| Crystal | Symmetry | Case | Method | Remark | Calculated electronic band gap [eV] | expt. |
|---|---|---|---|---|---|---|
| BaMnFeP<sub>2</sub> | I-4m2 | - | PBEsol+DMFT | - | 0.00 | - |
| Cs3Bi2Br9 | P-3m1 | -1.5% biaxial strain in the (0001) plane | GLLB-SC | - | 4.31 | unstrained Cs3Bi2Br9 (layered vacancy-ordered triple perovskite, P-3m1): optical gap 2.58 eV (powder, 300 K, diffuse reflectance) |
| L10 VIr | - | - | SCAN | - | 0.00 | - |
| AgCuAl | Fmmm | - | HSE06 | - | 0.00 | - |
| NbW4MoC6 | P-6m2 | - | revTPSS | - | 0.00 | - |
| Na<sub>3</sub>BiS<sub>4</sub> | I-43m | - | r2SCAN | - | 1.10 | - |
| Cu<sub>2</sub>ZnSnSeTe<sub>3</sub> | Cm | - | HSEsol | doubtful | 0.57 | - |
| Li<sub>2</sub>PbGeSe<sub>2</sub>S<sub>2</sub> | Fmm2 | - | QSGW | - | 3.26 | - |
| Mg<sub>3</sub>ZnO<sub>4</sub> | C2/m | biaxially strained by +0.8% in the (010) plane | SCAN0 | - | 6.25 | - |
| 2H-SnS2 | P-3m1 | - | optB88-vdW | - | 0.93 | band gap 2.1 eV (berndtite) |
| Cu<sub>2</sub>S<sub>3</sub> | Fdd2 | - | PBE0-1/3 | - | 2.86 | - |
| Rb<sub>2</sub>SCl<sub>4</sub>IBr | I4mm | - | r2SCAN | - | 1.59 | - |
| Ga5NPAs3 | Cm | - | HSE06 | - | 0.62 | - |
| CsNaAsH | P3m1 | - | AK13 | - | 3.27 | - |
| CaCu<sub>2</sub>SiS<sub>4</sub> | I-42m | - | HSE06 | - | 3.06 | - |
| Cs<sub>2</sub>TiBr<sub>4</sub>Cl<sub>2</sub> | I4/mmm | at the lattice parameters of Rb<sub>2</sub>TiBr<sub>4</sub>Cl<sub>2</sub> | r2SCAN+rVV10 | - | 1.71 | - |
| NaRb<sub>2</sub>TlF<sub>6</sub> | R-3 | biaxially strained by -0.75% in the (0001) plane | LDA | - | 3.64 | - |
| BaSrBi2S5 | Cm | - | AM05 | - | 1.41 | - |
| LaTaO<sub>4</sub> | Cmc2<sub>1</sub> | biaxially strained by +1.5% in the (100) plane | HSE06 | - | 5.11 | - |
| Hf<sub>2</sub>ZrAl<sub>6</sub> | P6/mmm | - | PBEsol | - | 0.00 | - |
| MgCrO4 | Cmcm | - | DD-r2SCANH | - | 4.58 | - |
| KNO2 | Amm2 | - | PBEsol+D3 | - | 2.01 | - |
| CaCd<sub>2</sub>Ag<sub>2</sub> | I4/mmm | - | HSEsol+SOC | - | 0.00 | - |
| CaTiGa | P4/nmm | at the lattice parameters of CaScGa | PBEsol | - | 0.00 | - |